DFT results

CrMo₃C₂N₂ (P6̄m2, No. 187) / DFT (PBEsol) / a-axis length 2.824 Å / lattice parameter c 11.04 Å / crystal density 8.535 g/cm^3 / mean NN distance 2.114 Å / minimum nearest-neighbour distance 2.038 Å
Ti2Ni2AlSb (R3m) / DFT (PBEsol) / a-axis length 4.067 Å / lattice parameter c 20.06 Å
GaAlO₃ (R3c, No. 161), substitutional Sn impurity at the Ga site, 1/8 substitution / DFT (PBEsol) / a-axis length 4.945 Å / lattice parameter c 13.25 Å / mean dopant–neighbour distance over the 6 closest atoms 2.173 Å / relative change in mean atomic volume 2.588 %
MnCr₂S₄ (I4₁/amd, No. 141), substitutional Bi impurity at the Mn site, 1/4 substitution / DFT (PBEsol) / a-axis length 7.092 Å / lattice parameter c 9.971 Å / mean dopant–neighbour distance over the 4 closest atoms 2.595 Å / relative change in mean atomic volume 4.735 %
TaWS4 (P1) / PBE+D3(BJ) / a-axis length 3.233 Å / b lattice parameter 5.611 Å / lattice parameter c 6.201 Å / crystal density 7.633 g/cm^3 / mean NN distance 2.423 Å / average nearest-neighbor distance around Ta (CN = 6) 2.450 Å
Ca2SnO4 (Pbam), Sb substituting for Sn, 1 in 4 / DFT (PBE) / a-axis length 5.807 Å / b lattice parameter 9.844 Å / lattice parameter c 3.325 Å / mean dopant–neighbour distance over the 6 closest atoms 2.162 Å / relative change in mean atomic volume 1.095 %
NbCrP (Pnma, No. 62) / DFT (PBE) / a-axis length 6.267 Å / b lattice parameter 3.534 Å / lattice parameter c 7.384 Å; vs measured: a = 6.228, b = 3.526, c = 7.378 Å (orthorhombic TiNiSi-type, single crystal, 300 K, Pnma setting, single-crystal x-ray diffraction, on the paper's own axes)
TiV₃Al₂C₂ (P3m1, No. 156), substitutional Cd impurity at the Al site (next to 6 Al and 6 V), 1/8 substitution / r2SCAN meta-GGA / a-axis length 2.930 Å / lattice parameter c 13.39 Å / mean dopant–neighbour distance over the 12 closest atoms 2.867 Å / relative change in mean atomic volume 1.519 %
Sc₃GaAl₂N₆ (P1, No. 1), substitutional Hg impurity at the Al site (site 1 of 2), 1/4 substitution / DFT (PBEsol) / a-axis length 3.463 Å / b lattice parameter 4.690 Å / lattice parameter c 9.334 Å / mean dopant–neighbour distance over the 4 closest atoms 2.238 Å / relative change in mean atomic volume 1.946 %
cubic LuCu₅ / r2SCAN meta-GGA / a-axis length 6.905 Å; vs measured: a = 6.97 Å (powder)
CdBiS2Br (C2/m) / DFT (PBE) / a-axis length 13.25 Å / b lattice parameter 4.064 Å / lattice parameter c 9.672 Å / crystal density 5.938 g/cm^3 / mean NN distance 2.659 Å / angle β between the conventional lattice vectors a and c 91.81 degrees; vs measured: a = 12.977 Å (293.15 K, X-ray diffraction, on the paper's own axes)
SiGe (P3m1, No. 156), substitutional In impurity at the Si site, 1/18 substitution / DFT (PBE) / a-axis length 3.973 Å / lattice parameter c 6.555 Å / mean dopant–neighbour distance over the 4 closest atoms 2.585 Å / relative change in mean atomic volume 1.525 %
Ga₄PAs₃ (R3m, No. 160) / DFT (PBEsol) / a-axis length 3.963 Å / lattice parameter c 38.82 Å
AuBr (P4₂/ncm, No. 138), substitutional Pb impurity at the Au site, 1-in-16 doping, with -1.6% equibiaxial strain parallel to (001) / PBE+D3(BJ) / a-axis length 4.138 Å / lattice parameter c 12.87 Å / mean dopant–neighbour distance over the 2 closest atoms 2.960 Å / relative change in mean atomic volume 2.103 %
Cd₅ZnSe₆ (R3, No. 146), substitutional Bi impurity at the Cd site (site 2 of 3), 1/10 substitution / DFT (PBEsol) / a-axis length 7.409 Å / mean dopant–neighbour distance over the 4 closest atoms 2.900 Å / relative change in mean atomic volume 2.247 %
15R-ZnS, substitutional Au impurity at the Zn site (site 4 of 5), x_Au = 6.67% / DFT (PBEsol) / a-axis length 3.792 Å / lattice parameter c 46.70 Å / mean dopant–neighbour distance over the 4 closest atoms 2.424 Å / relative change in mean atomic volume 0.723 %